Simulation summary

Task: estimate the PBE result for MnFeCo2Ni4 (P-4m2).
Answer: DOS near E_F (about ±0.2 eV) 0.962 states/eV per atom, degree of spin polarisation around E_F -25.02 % and maximum site-projected spin moment 3.061 μ_B

Task: estimate the r2SCAN+rVV10 result for SnReS2Se2 (P3m1, #156).
Answer: DOS near E_F (about ±0.2 eV) 0.354 states/eV per atom

Q: What does r2SCAN+rVV10 give for CaBeTiPb2 (P4/nmm, #129)?
A: The DOS near E_F (about ±0.2 eV) is 0.333 states/eV per atom, the degree of spin polarisation around E_F is -14.77 % and the maximum site-projected spin moment is 1.299 μ_B.

Task: estimate the PBEsol result for Pb2BiAsO6 (P4/mmm).
Answer: DOS near E_F (about ±0.2 eV) 0.163 states/eV per atom

Task: estimate the PBEsol result for BiFeO3 (R3m, #160).
Answer: DOS near E_F (about ±0.2 eV) 0.558 states/eV per atom, degree of spin polarisation around E_F -59.48 % and maximum site-projected spin moment 2.842 μ_B
Experiment gives BiFeO3 (perovskite, R3c) an ordered moment of 3.7 μB (for Fe, neutron diffraction).

Task: estimate the LAK result for TaVN2 (P3m1, #156) (-3% biaxial strain in the (0001) plane).
Answer: DOS near E_F (about ±0.2 eV) 0.253 states/eV per atom and mean Fermi speed 2.819 10⁵ m/s

Task: estimate the PBE+D3(BJ) result for Hf2Br3Cl3 (Cm, #8).
Answer: DOS near E_F (about ±0.2 eV) 0.671 states/eV per atom

Q: What does PBE give for Ni3In2Bi2 (C2/m) (-1.2% biaxial strain in the (010) plane)?
A: The DOS near E_F (about ±0.2 eV) is 0.503 states/eV per atom.

Q: What does PBE give for AuAg3 (Pmmn, #59) (-1.2% uniaxial strain along [010])?
A: The DOS near E_F (about ±0.2 eV) is 0.246 states/eV per atom.

Task: estimate the PBEsol result for Cd3Y2Pb3 (P-6m2).
Answer: DOS near E_F (about ±0.2 eV) 0.467 states/eV per atom

Q: What does revTPSS give for CuAg2Sn (Fm-3m, #225) (on the lattice of LiAg2Sn)?
A: The DOS near E_F (about ±0.2 eV) is 0.220 states/eV per atom and the mean Fermi speed is 11.84 10⁵ m/s.

Q: What does r²SCAN give for Fe2CoPt (P-6m2)?
A: The DOS near E_F (about ±0.2 eV) is 1.072 states/eV per atom, the mean Fermi speed is 2.807 10⁵ m/s, the degree of spin polarisation around E_F is -71.29 % and the maximum site-projected spin moment is 2.942 μ_B.

Q: What does PBEsol give for HfCrN2 (P3m1, #156) (on the lattice of HfWN2)?
A: The DOS near E_F (about ±0.2 eV) is 0.717 states/eV per atom, the mean Fermi speed is 2.541 10⁵ m/s, the degree of spin polarisation around E_F is -24.28 % and the maximum site-projected spin moment is 2.210 μ_B.

Task: estimate the r²SCAN result for L10 PtFe (P4/mmm).
Answer: DOS near E_F (about ±0.2 eV) 0.605 states/eV per atom, mean Fermi speed 5.511 10⁵ m/s, degree of spin polarisation around E_F -54.77 % and maximum site-projected spin moment 3.295 μ_B
When PtFe (P4/mmm) is measured, the ordered moment is 2.8 μB (for Fe, by neutron diffraction, on a bulk sample).

Q: What does RPBE give for MnFe3Pt2Pd2 (Pmmm)?
A: The DOS near E_F (about ±0.2 eV) is 0.947 states/eV per atom, the degree of spin polarisation around E_F is -52.07 % and the maximum site-projected spin moment is 3.321 μ_B.

Task: estimate the PBEsol result for RuCoSi4 (R-3m).
Answer: DOS near E_F (about ±0.2 eV) 0.348 states/eV per atom